Calculated properties

crystal & symmetry & system & functional & remark & result & observed \\
\hline
FeBC & P6$_3$mc, #186 & - & PBE & - & magnetic moment 0.89 μB/atom & - \\
Ni$_2$Pt$_3$Co & P2/m, #10 & - & WC & - & N(E) within ~0.4 eV of E$_F$ 1.317 states/eV per atom; DOS spin polarization near E$_F$ -38.09 %; largest local magnetic moment (spin contribution) 1.918 μB & - \\
cassiterite (SnO$_2$) & - & +2% biaxial strain in the (001) plane, other dimensions held & GLLB-SC & - & hole effective mass m$_h$* harmonically averaged over directions 1.861 m_0 & - \\
VTi$_2$WO$_8$ & Pmmm, #47 & on the lattice of WNb2VO8 & PBE & - & N(E) within ~0.4 eV of E$_F$ 0.469 states/eV per atom; DOS spin polarization near E$_F$ 54.35 % & - \\
InFe$_3$ & Pm$\bar{3}$m, #221 & - & PBE & - & lowest zone-center optical phonon frequency (negative if imaginary) 131.1 cm⁻¹ & - \\
Pb3ZrSn2O9 & Cm & - & PBEsol & - & cell volume per atom 14.0 Å^3/atom & - \\
AlGa$_2$In$_2$As$_5$ & Imm2, #44 & +3.6% biaxial strain in the (001) plane, other dimensions held & PET-MAD-S 1.6 (machine-learned potential) & - & strain energy E$_s$ 25.61 meV atom⁻¹; average in-plane stress (σ$_{xx}$ + σ$_{yy}$)/2 (tensile > 0) 4.242 GPa & - \\
AlCdS$_2$Cl & P2/m, #10 & - & LDA & - & cell volume per atom 21.6 Å^3/atom & - \\
TiTaNbC3 & Pm & - & SevenNet-l3i5 (machine-learned potential) & - & lowest zone-center optical phonon frequency (negative if imaginary) 103.4 cm⁻¹ & - \\
Cu$_2$CdCa$_3$O$_6$ & P2/m, #10 & - & r2SCAN & - & E$_{form}$ -1.96 eV/atom & - \\
NbInSr$_2$O$_6$ & P4/mmm, #123 & - & SCAN & - & calculated E$_g$ (direct) 2.123 eV & - \\
Zr2SSe2Te & P3m1 & on the lattice of Mo2SSe2Te & HSEsol & - & calculated band gap E$_g$ 0.00 eV & - \\
ordered Si$_{0.5}$Ge$_{0.5}$ & Pm, #6 & -3% uniaxial strain along [001], other dimensions held & PBEsol & - & nearest-neighbor distance averaged over all atoms 2.358 Å; shortest Si nearest-neighbour distance 2.335 Å; maximum first-shell bond length around silicon 2.401 Å & - \\
CrNb$_3$N$_4$ & Imm2, #44 & - & CHGNet 0.3.0 (machine-learned potential) & - & cell volume per atom 10.5 Å^3/atom & - \\
B2 RbF & - & - & GW (G0W0@PBE) & - & calculated band gap E$_g$ 9.14 eV & RbF (NaCl structure, Fm-3m): band gap = 10.3 eV \\
hexagonal HfB$_2$ & - & - & PET-OMat-S (machine-learned potential) & - & lowest zone-center optical phonon frequency (negative if imaginary) 438.4 cm⁻¹ & - \\
TlSe-type InTe & - & - & PBE & - & incompressibility 20 GPa & bulk modulus = 28.7 GPa (high-pressure diffraction) \\
CuSr$_2$O$_2$I$_2$ & - & atomically thin sheet & PBE & doubtful & N(E) within ~0.2 eV of E$_F$ 0.141 states/eV per atom & - \\
MoN & P63/mmc & - & MS2 & doubtful: it includes the strain energy of another functional's geometry & ΔE (vs. P63mc phase) 16.84 meV atom⁻¹ & - \\
TiSi$_3$O$_8$ & C2, #5 & - & PBE & - & cell volume per atom 16.0 Å^3/atom & - \\
TiMg$_2$GeO$_6$ & R3, #146 & at 5 GPa & r2SCAN & - & ΔV/V$_0$ -2.541 % & - \\
GeSb$_2$Se$_2$Te$_2$ & - & atomically thin sheet, +2.25% uniaxial strain along a shortest lattice vector, other dimensions held & PBEsol & doubtful & ionization energy 5.68 eV & - \\
WNbS$_4$ & Cm, #8 & -4.5% uniaxial strain along [010] & rev-vdW-DF2 & - & N(E) within ~0.2 eV of E$_F$ 0.522 states/eV per atom; strain energy E$_s$ 26.36 meV atom⁻¹; uniaxial stress (tension positive) -10.36 GPa & - \\
Ag$_3$PS$_4$ & Pmn2$_1$, #31 & - & AM05+U & - & calculated band gap E$_g$ 1.08 eV & band gap = 2.43 eV (powder, diffuse reflectance) \\